{"formula": "trigonal Li₂BaSe₂", "sg": "#164", "xc": "PBEsol", "cell volume per atom [Å^3/atom]": 25}
{"formula": "hexagonal Ti₄C₂GeSn", "sg": "#187", "xc": "SevenNet-l3i5 (machine-learned potential)", "C44 [GPa]": 54.23, "Poisson's ratio (Voigt–Reuss–Hill average)": 0.292, "v_L (polycrystal) [km s⁻¹]": 6.034, "transverse sound velocity v_t of the polycrystalline aggregate [km s⁻¹]": 3.272, "θ_D from elastic constants [K]": 448.4}
{"formula": "monoclinic Cd₃Hg₃Se₂S₄", "sg": "#8", "xc": "r2SCAN+rVV10", "CBM effective mass [m_e]": 0.06}
{"formula": "rhombohedral HfRu₂Al", "sg": "#166", "xc": "MS2", "density of states within about 0.4 eV of the Fermi energy [states/eV per atom]": 0.789}
{"formula": "Pb3STe2", "sg": "P-3m1", "xc": "r2SCAN+rVV10", "cell volume per atom [Å^3/atom]": 31}
{"formula": "tetragonal Al₃P₂N", "sg": "#115", "xc": "r2SCAN+D4", "calculated E_g (direct) [eV]": 2.261}
{"formula": "ZrSe2", "sg": "R-3m", "xc": "rVV10", "lowest optical-branch frequency at the BZ center (negative for an imaginary mode) [1/cm]": 19.94}
{"formula": "tetragonal ZnIn₂", "sg": "#140", "xc": "PBEsol", "ΔH_f [eV atom⁻¹]": 0.0}
{"formula": "tetragonal tantalum tetratelluride", "sg": "#124", "xc": "LDA", "cell volume per atom [Å^3/atom]": 28, "measured": "TaTe4 (P4cc): volume = 28.89 Å³/atom (diffraction)"}
{"formula": "monoclinic LuScHf₂Ge₈", "sg": "#8", "xc": "PBEsol", "ΔH_f [eV atom⁻¹]": -0.6}
{"formula": "trigonal Cs₂LaAgI₆", "sg": "#164", "xc": "r2SCAN+D4", "CBM effective mass [m_e]": 0.83}
{"formula": "orthorhombic Bi₄O₄TeSe", "sg": "#65", "xc": "PET-OMAD-S (machine-learned potential)", "G_H [GPa]": 29.52, "Hill-averaged Young's modulus [GPa]": 78.81, "highest zone-center phonon frequency of the computed cell [1/cm]": 437.5, "energy relative to the composition-weighted average of Bi₂O₂Se and Bi₂O₂Te in their I4/mmm forms [meV atom⁻¹]": 7.783, "Poisson's ratio (Voigt–Reuss–Hill average)": 0.335, "v_L (polycrystal) [km s⁻¹]": 3.512}